orthorhombic CuAuSe (space group Cmme) was studied in r2SCAN+rVV10, where its net moment equals 0.00 μB/atom.

tetragonal Cs4AgSb2Cl12 (112) (space group P4/mmm) was studied in DFT-r2SCAN, where its surface energy equals 0.16 J/m2.

Within DFT-r2SCAN, tetragonal LiCa2NiN2 (112) (space group P4_2/mnm) (remark: perhaps lowered by a distortion) is found to have a surface energy of 1.05 J/m2.

orthorhombic ScAsS (space group Pnma) was studied in DFT-r2SCAN, where its density equals 4.26 g/cm³, its energy above competing phases equals 110 meV/atom and its cohesive energy equals 4.74 eV/atom.

Within r2SCAN+U, Fe2CrO6 (space group R3m) is found to have a shear modulus of 38 GPa and a Young's modulus of 102 GPa.

tetragonal Fe9Ni2Ir5 (space group P4/mmm) was studied in DFT-r2SCAN, where its volume equals 12.9 Å³/atom.

Within r2SCAN+DMFT at 600 K with a fixed double counting, paramagnetic, Ni2FeGa (space group Fm-3m) (double counting: fixed, bands: r2scan, kelvin: 600) is found to have a paramagnet's gap by DMFT of 0.0 eV, a paramagnet's largest lasting local moment along one axis by DMFT of 2.48 μB and a largest instantaneous local moment along one axis by DMFT of 2.70 μB.

Within r2SCAN+U disordered spins, beta-manganese dioxide (transition: Néel) is found to have a mean-field Néel temperature from disordered spins of 71 K.

tetragonal Ta7Re3Au (space group I4mm) was studied in DFT-r2SCAN, where its calculated band gap equals 0.00 eV.

Within DFT-HSE06, tetragonal GaAl2V3O12 (space group I-4) is found to have a volume of 20.9 Å³/atom.

Within r2SCAN+rVV10, MgSbTe (space group P3m1) is found to have a density of 5.49 g/cm³, an energy above competing phases of 36 meV/atom, a cohesive energy of 3.02 eV/atom and a states at Fermi level of 0.08 per eV per atom.

Within r2SCAN+rVV10, MoAu5P4 (space group Cmc21) is found to have a density of 11.76 g/cm³, an energy above competing phases of 118 meV/atom, a cohesive energy of 4.03 eV/atom and a states at Fermi level of 0.29 per eV per atom.

trigonal Pt2In2Te5 (space group P3m1) was studied in r2SCAN+rVV10, where its volume equals 27.8 Å³/atom.

BiSbPo2Te (space group P21/m) was studied in r2SCAN+rVV10, where its volume equals 35.2 Å³/atom.

Within r2SCAN+U, Ni3HfO5 (space group P21/c) is found to have a volume of 10.6 Å³/atom.

inverse Heusler Mn2CoSi was studied in DFT-r2SCAN, where its largest atomic moment equals 3.08 μB, its magnetisation equals 0.78 T and its size of the spin polarisation at Fermi level equals 100 %.

Within DFT-r2SCAN, monoclinic NbMoAs2 (011) (space group P2_1/m) is found to have a work function of 4.73 eV.

Within DFT-r2SCAN, orthorhombic FeRu2RhAl5 (space group Cmcm) is found to have a largest atomic moment of 2.29 μB, a magnetisation of 0.00 T, a size of the spin polarisation at Fermi level of 0.00 % and a lead of parallel spins over the best other order of -102 meV per magnetic atom.

monoclinic ZnScInSe4 (space group C2/c) was studied in r2SCAN+rVV10, where its volume equals 25.6 Å³/atom.

The (102) surface of VFe (space group I4/mcm) was studied in DFT-PBEsol, where its surface energy equals 2.56 J/m2.

Within r2SCAN0, tetragonal beryllium fluoride (space group P4_2/m) is found to have a volume of 15.1 Å³/atom. When BeF2 (P6222) is measured, the volume is 12.43 Å³/atom (diffraction).

Within DFT-HSE06, orthorhombic Ba5SrAuScHf2Ti2O18 (space group Imm2) is found to have a calculated band gap of 2.58 eV.

monoclinic La5YGe4 (space group Cc) was studied in DFT-r2SCAN, where its energy of formation equals -0.87 eV/atom.

Within DFT-r2SCAN, cubic BaTcO3 (310) (space group Pm-3m) is found to have a surface energy of 1.51 J/m2.

monoclinic Sr2RuNbO6 (space group P2_1/c) was studied in DFT-r2SCAN, where its largest atomic moment equals 0.62 μB, its magnetisation equals 0.09 T and its lead of parallel spins over the best other order equals 21 meV per magnetic atom.

B2 ScPt was studied in DFT-r2SCAN, where its volume equals 17.7 Å³/atom. Measurements on it find a volume of 17.45 Å³/atom (diffraction).

CaBi(PO4)Cl2 (space group P-1) was studied in DFT-HSE06, where its calculated least direct gap equals 5.64 eV.

monoclinic Y6FeNi (010) (space group P2_1/m) was studied in DFT-r2SCAN, where its work function equals 2.93 eV.

Within r2SCAN+rVV10, monoclinic Y2Co2Se5 (space group Cm) is found to have an energy of formation of -1.31 eV/atom.

Within DFT-r2SCAN, monoclinic Sr4Sb2O9 (space group P2_1/c) is found to have a bulk modulus of 121 GPa.

Within r2SCAN+rVV10, orthorhombic SrTaCu2As3 (space group Pnma) is found to have a density of 7.76 g/cm³, an energy above competing phases of 43 meV/atom, a cohesive energy of 4.57 eV/atom and a states at Fermi level of 0.16 per eV per atom.

orthorhombic InZr3N5 (space group Pmma) was studied in DFT-r2SCAN, where its net moment equals 0.00 μB/atom.